La$_{2}$ScTiO$_{6}$ (P4/mmm) was studied in DFT-r2SCAN (remark: doubtful), where its maximum site-projected spin moment equals 0.536 μ_B.
Within DFT-r2SCAN, Co$_{3}$NiCu$_{3}$Zn (P-6m2) (under 2 GPa pressure) is found to have a total magnetic moment per atom of 0.7 Bohr magnetons per atom.
Within SevenNet-0 (machine-learned potential), CaAl2ZrO6 (P4/mmm) is found to have an E$_{form}$ of -2.9 eV per atom.
TiW3CN3 (P3m1) was studied in LAK, where its N(E) within ~0.2 eV of E$_{F}$ equals 0.338 states/eV per atom, its spin polarization around the Fermi energy equals -6.68 % and its maximum site-projected spin moment equals 0.623 μ_B.
cubic BaTiO$_{3}$ (biaxially strained by -1% in the (001) plane) was studied in DFT-PBE, where its theoretical minimum direct band gap equals 1.861 eV. In experiments on unstrained BaTiO3 (Pm-3m), the band gap is 3.41 eV (thermal gap from high-temperature equilibrium conductivity (above 600 C), conductivity minimum vs PO2).
Within DFT-PBEsol, NbWMo$_{2}$Si$_{8}$ (I-4m2) is found to have a theoretical band gap E$_{g}$ of 0.0 eV.
PbNiCl$_{4}$ (C2/m) (biaxially strained by -4.5% in the (100) plane) was studied in rev-vdW-DF2, where its maximum site-projected spin moment equals 1.433 μ_B, its strain-induced change in total energy equals 24.45 meV atom⁻¹ and its average in-plane stress (tensile positive) equals -3.580 GPa.
Within BLYP, CrMnTe$_{2}$ (R3m) is found to have a total magnetic moment per atom of 2.2 Bohr magnetons per atom.
LaIBr (P-6m2) was studied in PBE+D3(BJ) (remark: doubtful), where its N(E) within ~0.4 eV of E$_{F}$ equals 0.880 states/eV per atom.
Ba$_{3}$HfZrO$_{7}$ (I4mm) was studied in LAK (remark: doubtful: it includes the strain energy of another functional's geometry), where its E$_{form}$ equals -3.5 eV per atom.
Sr3Ru2O7 (I4/mmm) was studied in DFT-PBEsol, where its total magnetic moment per atom equals 0.3 Bohr magnetons per atom.
Within PET-OMat-S (machine-learned potential), ScInN$_{2}$ (R-3m) (+3% biaxial strain parallel to (11-20), zero out-of-plane strain) (remark: without LO-TO splitting) is found to have a maximum zone-center phonon frequency (no LO-TO splitting) of 515 cm^-1.
Na$_{5}$Cd$_{2}$As$_{3}$ (I4/mmm) was studied in DFT (LDA), where its E$_{form}$ equals -0.4 eV per atom.
Within rSCAN, SrPbTi$_{2}$O$_{6}$ (I4mm) is found to have an orientationally averaged effective hole mass (harmonic average) of 0.934 m₀.
Within PET-OMAD-S (machine-learned potential), Sr$_{3}$P$_{2}$As$_{4}$I$_{4}$ (P3m1) (remark: doubtful: it relaxed to a cell whose proportions differ from the given one's by over 8%) is found to have an average volume per atom of 31 A^3/atom.
NbAg$_{5}$Sn$_{2}$ (Pmm2) was studied in DFT-r2SCAN, where its average volume per atom equals 19 A^3/atom.
CsMoMn3O9 (P-6c2) was studied in PBE+U, where its total magnetic moment per atom equals 0.7 Bohr magnetons per atom.
InAlPSb (Pmm2) (-2% biaxial strain in the (001) plane) was studied in DFT-PBE, where its lowest zone-center optical phonon frequency (negative if imaginary) equals 63.29 cm^-1.
TaMnH (Amm2) was studied in PW91, where its N(E) within ~0.2 eV of E$_{F}$ equals 0.478 states/eV per atom, its average v$_{F}$ equals 4.921 10⁵ m/s, its spin polarization around the Fermi energy equals 17.79 % and its maximum site-projected spin moment equals 1.518 μ_B.
RbFe$_{2}$F$_{7}$ (Cmmm) was studied in PBE+U, where its average volume per atom equals 14 A^3/atom.
A 2D form of TiTe$_{2}$ was studied in DFT (LDA) (remark: doubtful), where its N(E) within ~0.2 eV of E$_{F}$ equals 0.504 states/eV per atom.
Within PET-OMat-S (machine-learned potential), Pt3Al (P4/mbm) is found to have an E$_{form}$ of -0.7 eV per atom. In experiments on it, the formation enthalpy is -280 kJ/mol (quoted from the de Boer 1988 and Pretorius 1991 compilations).
Within PET-OMat-S (machine-learned potential), ZrNb$_{4}$CrN$_{6}$ (P3m1) is found to have an elastic constant C$_{44}$ of 124.6 GPa.
Within DFT-PBE, RbCu$_{4}$S$_{3}$ (P4/mmm) is found to have an average volume per atom of 19 A^3/atom.
rock salt PbSe was studied in rSCAN, where its average volume per atom equals 29 A^3/atom. In the lab, it shows a volume of 28.45 Å³/atom (120 K, diffraction).
LaFe$_{2}$BiO$_{6}$ (R32) was studied in DFT-PBEsol, where its mass per unit volume equals 8.239 g/cm³, its mean nearest-neighbour distance equals 2.031 Å, its cell parameter a equals 5.461 Å, its lattice parameter c equals 13.00 Å and its mean Fe-site bond distance (CN = 6) equals 1.942 Å.
Within PET-OMAD-S (machine-learned potential), LuCu$_{2}$Tl (Fm-3m) is found to have an average volume per atom of 17 A^3/atom.
Within GFN1-xTB (tight binding), Ga$_{2}$AlPAs$_{2}$ (P3m1) (biaxially strained by -1.5% in the (11-20) plane) is found to have a strain-induced change in total energy of 3.790 meV atom⁻¹ and an average in-plane stress (tensile positive) of -1.859 GPa.
A 2D form of SnO (uniaxial ε = +0.5% along the shortest lattice translation) was studied in SevenNet-l3i5 (machine-learned potential), where its strain-induced change in total energy equals 0.017 meV atom⁻¹ and its 2D uniaxial stress σ (positive in tension) equals 0.030 N/m.
InP (Pa-3) was studied in DFT-r2SCAN, where its lowest zone-center optical phonon frequency (negative if imaginary) equals 60.59 cm^-1.
Within PBEsol+D3(BJ), MgS (P3m1) is found to have an average volume per atom of 22 A^3/atom. In the lab, MgS (Fm-3m) shows a volume of 17.61 Å³/atom (diffraction).
LuScSi$_{2}$O$_{7}$ (C2/c) (C2 site ordering, fraction of unlike pairs = 33%) was studied in DFT-r2SCAN (remark: doubtful), where its orientationally averaged effective hole mass (harmonic average) equals 2.792 m₀.